DFT results

B6P2AsSb3 (P3m1, #156), -2.4% equibiaxial strain in (10-10), other strain components zero by HSE06 hybrid DFT → calculated smallest direct gap 1.030 eV, energy relative to the unstrained cell 20.50 meV/atom, mean in-plane stress, positive in tension -9.694 GPa
SiC (Cmmm, #65), at 2 GPa by PET-OMAD-S+D3(BJ) (machine-learned potential) → volume 13.8 Å³/atom; vs measured: SiC (R3m) at ambient pressure: volume = 10.34 Å³/atom (diffraction)
InAl4P5 (R3m) by DFT (PBEsol) → hole mass (harmonic mean over directions) 0.361 m_e, shear modulus (Hill average) 42.24 GPa, Young's modulus (Hill average) 108.2 GPa, elastic constant C11 146.4 GPa, elastic constant C12 54.09 GPa
intermetallic AuSnBi (P3m1, #156) by DFT (PBEsol) → formation energy -0.08 eV/atom
SrO2 (strontium oxide) (Cmcm, #63), uniaxial strain ε = -2% along [100] by r2SCAN+D4 → lowest optical phonon at the zone centre (negative if imaginary) 79.51 cm⁻¹, mean electronic relative permittivity 2.682, long-wavelength refractive index (mean over directions) 1.638
elpasolite Cs2KAlF6 (Fm-3m) by DFT (PBEsol) → Poisson's ratio (Hill average) 0.286, longitudinal speed of sound in a polycrystal 3.983 km/s, transverse speed of sound in a polycrystal 2.180 km/s, elastic Debye temperature 280.1 K
Cr3Si (Pm-3n), -2% biaxial strain in the (111) plane by OFR2 → volume 10.8 Å³/atom; vs measured: unstrained Cr3Si (Pm-3n): volume = 11.81 Å³/atom (diffraction)
matlockite-type SrFI by revM11 → calculated band gap 10.06 eV